Simulation summary

PBEsol predicts that orthorhombic AlNi9U2 [Immm, orthorhombic] has a mass density of 10.99 g/cm3, a decomposition energy (negative if stable) of 51 meV per atom and a DOS at the Fermi level of 1.19 per eV per atom.
r2SCAN predicts that ZrTi3Si2 [Fmm2] has an average volume per atom of 16 Å^3/atom.
r²SCAN+U predicts that triclinic TcNi4Mg14LiO20 [P-1, triclinic] has a largest atom-resolved magnetic moment of 1.65 Bohr magnetons, a μ_0M_s of 0.03 T and an energy gain of the FM state over the most stable alternative spin configuration of -90 meV per magnetic atom.
r2SCAN gives tetragonal Ga2Co2Ta3 [I4/mmm, tetragonal] an E_f of -0.1 eV atom⁻¹.
HSE06 gives monoclinic ZnCu2SiTeS3 [Cm, monoclinic] an E_f of -0.6 eV atom⁻¹.
r2SCAN predicts that tetragonal Rh2LuB2 [I4/mmm, tetragonal] has an E_f of -0.7 eV atom⁻¹.
r²SCAN+rVV10 gives Tb2Ge2O7 [Fd-3m] an E_f of -2.9 eV atom⁻¹.
r²SCAN+rVV10 gives monoclinic BeZnPN3 [Cc, monoclinic] an incompressibility of 216 GPa.
r²SCAN+rVV10 gives TlInBr3 [P21/c] an average volume per atom of 35 Å^3/atom.
the study of doping limits (r²SCAN+rVV10, against HSE06's band edges) predicts that orthorhombic In2SbAs [P2_12_12_1, orthorhombic] has a lowest Fermi level attainable by p-type doping, referenced to the VBM of -0.49 eV and an n-type pinning energy below the CBM of -0.91 eV.
r2SCAN predicts that a (001)-oriented tetragonal ZrY8N11 surface [P4/mmm, tetragonal] has a γ_surf of 0.3 J m⁻².
the study of doping limits (r²SCAN+rVV10, against HSE06's band edges) gives KSb [P21/c] a lowest Fermi level attainable by p-type doping, referenced to the VBM of -0.54 eV and an n-type pinning energy below the CBM of -0.39 eV.
In experiments on CaMg2N2 (P-3m1), the band gap is 3.25 eV (powder, optical reflectance). HSE06 predicts that trigonal calcium magnesium nitride [P-3m1, trigonal] has a theoretical band-gap energy of 3.2 eV.
r²SCAN+rVV10 predicts that tetragonal SnGe2S5 [I4_1md, tetragonal] has a total magnetic moment per atom of 0.0 μ_B/atom.
HSE06+D3 predicts that tetragonal GaBe2CuTe4 [I-4, tetragonal] has a theoretical lowest direct bandgap of 1.90 eV, a theoretical band gap including spin-orbit coupling of 1.31 eV, a mass density of 5.83 g/cm3 and a decomposition energy (negative if stable) of 11 meV per atom.
r2SCAN predicts that Ta2CS [P63/mmc] has a mass density of 12.34 g/cm3, a decomposition energy (negative if stable) of 127 meV per atom, a cohesive energy per atom of 7.43 eV atom⁻¹ and a DOS at the Fermi level of 0.40 per eV per atom.
r2SCAN gives a (001)-oriented monoclinic W12Y5NaO32 surface [P2/m, monoclinic] a γ_surf of 0.9 J m⁻².
r2SCAN gives Ti3AsS3 [P63/m] an average volume per atom of 20 Å^3/atom.
r2SCAN predicts that a (213)-oriented tetragonal Si2BP surface [I-42d, tetragonal] (remark: may be polar) has a γ_surf of 1.9 J m⁻².
r²SCAN+rVV10 gives ZnGa3As3Te [R3m] a total magnetic moment per atom of 0.0 μ_B/atom.
r²SCAN+rVV10 gives tetragonal Sn2Ca2SeS3 [I4/mmm, tetragonal] a mass density of 4.20 g/cm3, a decomposition energy (negative if stable) of 60 meV per atom, a cohesive energy per atom of 4.34 eV atom⁻¹ and a DOS at the Fermi level of 0.00 per eV per atom.
r2SCAN gives monoclinic Cr3RbO5 [P2_1/m, monoclinic] a shear modulus of 70 GPa and a Young's modulus of elasticity of 176 GPa.
the study of adsorption in HSE06+D4 (starting from r²SCAN's structures) predicts that a (01-12)-oriented rhombohedral CuGdO2 surface [R-3m, rhombohedral] has an energy of adsorption of OH from the D4-corrected HSE06 hybrid functional of 0.22 eV.
r2SCAN predicts that hexagonal V6Ba10O25 [P-6, hexagonal] has an average volume per atom of 18 Å^3/atom.
r²SCAN+U predicts that triclinic Al2ScCu2KSi2O12 [P-1, triclinic] has a total magnetic moment per atom of 0.0 μ_B/atom.
r2SCAN predicts that orthorhombic InPdSb [Cmce, orthorhombic] has an average volume per atom of 22 Å^3/atom.
RPBE predicts that a (001)-oriented monoclinic ZnCu4Ni surface [C2, monoclinic] (remark: relaxed again to a volume 8% larger than its try's) has a RPBE-calculated hydrogen adsorption energy ΔE_H* of -0.24 eV.
r2SCAN predicts that the (010) surface of β-Sr2SiO4 [P21/c] has a γ_surf of 0.9 J m⁻².
HSE06 gives monoclinic AlCdMgLiS4 [Pc, monoclinic] a theoretical band-gap energy of 4.0 eV.
r2SCAN gives Ni3Ga2GeSi3 [Pmmn] an E_f of -0.3 eV atom⁻¹.
r2SCAN predicts that tetragonal hafnium oxide has a total magnetic moment per atom of 0.0 μ_B/atom.
G0W0 from r²SCAN predicts that triclinic Ti2CaO5 [P1, triclinic] (start: r²SCAN) has a minimum direct gap from r²SCAN-based G₀W₀ of 3.62 eV and a G₀W₀/r²SCAN gap difference E_g(direct) − E_g(fundamental) of 0.00 eV.